Calculated properties

formula, space group, case, theory, remark, result, experiment
BaTiAs2O8, #12, -, r²SCAN, -, ΔHf -2.3 eV atom⁻¹, -
intermetallic Mg3Y4Ga, #123, +4.5% biaxial strain in the (001) plane, r²SCAN, -, out-of-plane strain normal to (001) -4.758 %, -
tellurite (TeO2), -, +1.6% uniaxial strain along [001], rev-vdW-DF2, -, calculated lowest direct bandgap 2.064 eV, unstrained TeO2 (Pbca): optical gap 3.7 eV (optical absorption)
strontium copper bromide SrCuBr4, #140, -, r²SCAN, -, D_calc 4.379 g/cm³; average nearest-neighbor distance 2.562 Å; unit-cell edge length a 7.303 Å; c-axis length 13.39 Å; average distance from the Br site to its first coordination shell 2.440 Å, -
potassium cadmium titanium oxide K2CdTiO4, #82, -, r²SCAN+D3(BJ), -, ΔHf -2.3 eV atom⁻¹, -
lanthanum yttrium oxide LaYO3, #148, -, HSE, -, unit-cell edge length a 5.962 Å; c-axis length 15.53 Å; D_calc 5.747 g/cm³; average nearest-neighbor distance 2.275 Å; shortest O nearest-neighbour distance 2.253 Å; largest O–ligand distance in the first coordination shell 2.533 Å, -
gold silicide AuSi2, #61, -, r²SCAN, -, V/N 17 A^3/atom, -
Ir3GaGe2, P6/mmm, -, GGA-PBEsol, -, D_calc 13.04 g/cm³; average nearest-neighbor distance 2.549 Å; unit-cell edge length a 5.449 Å; c-axis length 3.921 Å; ⟨d⟩ from the Ir site to its 10 NNs 2.640 Å, -
calcium osmium bismuth oxide Ca2OsBiO6, #148, -2% biaxial strain in the (0001) plane, HSE12, -, highest spin moment of any atom 2.267 μB, -
Pd2Cu3In2, C2/m, -, GGA-PBEsol, -, ⟨d⟩ from the Cu site to its 12 NNs 2.758 Å, -
Cs2SiH6, #225, -, PET-OMAD-S (machine-learned potential), -, bulk modulus K 16 GPa, -
LuV2O6, C2/m, -, GGA-PBEsol, -, magnetization M 0.1 μB/atom, -
intermetallic Ti5Pb3, #193, -, SevenNet-0 (machine-learned potential), -, ΔHf 0.0 eV atom⁻¹, -
Ba2GeS3, #15, on the lattice of Sr2GeS3, rSCAN, -, E_onset (α = 10 μm⁻¹) 2.628 eV; optical reflectance for 589 nm light 24.94 %; refractive index at 589 nm 2.995; k at 589 nm 0.001; refractive index at 193 nm 1.684; k at 193 nm 1.342, -
lutetium gallium oxide Lu3GaO, #221, -, GGA-PBEsol, -, ΔHf -1.4 eV atom⁻¹, -
magnesium cadmium zinc oxide MgCdZn2O4, #65, -, r²SCAN, -, electron effective mass m* 0.22 m_e, -
intermetallic HfPdPtAl, #216, -, HSE, -, lowest zone-center optical phonon frequency (negative if imaginary) 48.12 cm-1, -
intermetallic TiMnCo4Sn2, #129, -, r²SCAN, -, N(E) within ~0.4 eV of EF 0.345 states/eV per atom; spin polarization near EF 48.96 %; highest spin moment of any atom 3.504 μB, -
yttrium rhodium aluminum germanide YRh2AlGe, #129, -, GGA-PBEsol, -, ΔHf -0.9 eV atom⁻¹, -
calcium copper arsenide CaCuAs, #129, -, rMS-RPBEl, -, N(E) within ~0.2 eV of EF 0.073 states/eV per atom; E − E(P63/mmc) 80.64 meV per atom, -
rock-salt ZnO, Fm-3m, -, sX-LDA, -, calculated lowest direct bandgap 3.801 eV, ZnO (P63mc): band gap 3.4 eV
magnesium tin mercury selenide MgSn2HgSe4, #10, -, GGA-PBEsol, -, N(E) within ~0.4 eV of EF 0.220 states/eV per atom, -
Ti3Si4C7, #160, at 1.5 GPa, HSE, -, calculated energy gap 1.5 eV, -
lithium calcium silver chloride LiCa2AgCl6, #146, -, GGA-PBEsol, -, median optical transition energy E_med 8.715 eV, -
Mg3BN3, #123, "+1.5% biaxial strain in the (100) plane, other dimensions held", SOGGA11, -, lowest zone-center optical phonon frequency (negative if imaginary) 141.2 cm-1, -
intermetallic PdNi2In, #119, -, rMS-RPBEl, -, ΔHf -0.1 eV atom⁻¹, -
In3GaPSb3, Pm, -, PET-MAD-S 1.6 (machine-learned potential), -, Debye characteristic temperature from elastic data 224.5 K, -
titanium cobalt arsenide TiCo2As2, #164, +1.5% uniaxial strain along [1-100], mBEEF, -, N(E) within ~0.2 eV of EF 0.680 states/eV per atom, -
yttrium lutetium nitride YLuN2, #164, -, GGA-PBEsol, doubtful, k at 589 nm 1.070, -
cadmium germanide Cd2Ge3, #12, -, HSE, -, V/N 21 A^3/atom, -
SrCa2NP, #123, -, r²SCAN, -, V/N 23 A^3/atom, -
SnPS3, R-3, -, r²SCAN+rVV10, -, ΔHf -0.4 eV atom⁻¹, -